Computed values

Crystal  Symmetry  Case  observed  Method  Remark  Result
digallium pentatelluride  I4/m  -  Ga2Te5 (I4/m): smallest direct gap = 1.36 eV (film, optical absorption corrected for scattering)  HSE12  -  calculated electronic band gap 1.9 eV
GaAgCl3Br  P1  uniaxial [100] strain of +1%  -  DFT-r2SCAN  -  lowest zone-center optical phonon frequency (negative if imaginary) 26.92 1/cm
ZnAu2TiLa  I-4m2  -  -  DFT (LDA)  -  volume per atom 20 Å^3/atom
ordered In0.5Ga0.5BiO4  P-1  -  -  SCAN  doubtful: it includes the strain energy of another functional's geometry  formation enthalpy -1.3 eV per atom
GaLaSe2  P2_1  -  -  DFT-PBEsol  -  minimum first-shell coordination distance d_min of Ga 2.498 Å; distance from Ga to its farthest first-shell neighbor 3.219 Å
ZnCd5SeS3Te2  Cm  -1% biaxial strain parallel to (010)  -  Stillinger-Weber (force field)  -  volume per atom 27 Å^3/atom
TaZrSeTe3  P3m1  +0.5% biaxial strain parallel to (0001)  -  rVV10  -  lowest zone-center optical phonon frequency (negative if imaginary) 23.81 1/cm
AgZn2W  P4/mmm  -  -  DFT-HSE06  -  formation enthalpy 0.2 eV per atom
ordered Cs0.5K0.5CdAs  P4mm  -  -  mTASK  -  hole effective mass (harmonic mean over directions) 0.544 m_0
PbAlO3  P-31m  in the AlGeO3 lattice  -  MS-B86bl  -  calculated electronic band gap 1.3 eV
Zn  Fm-3m  -  -  r²SCAN+SOC  -  electronic density of states near the Fermi level (within about 0.4 eV) 0.301 states/eV per atom
kesterite copper zinc germanium sulfide  I-4  +2% biaxial strain parallel to (100)  -  DFT-HSE06  -  volume per atom 19 Å^3/atom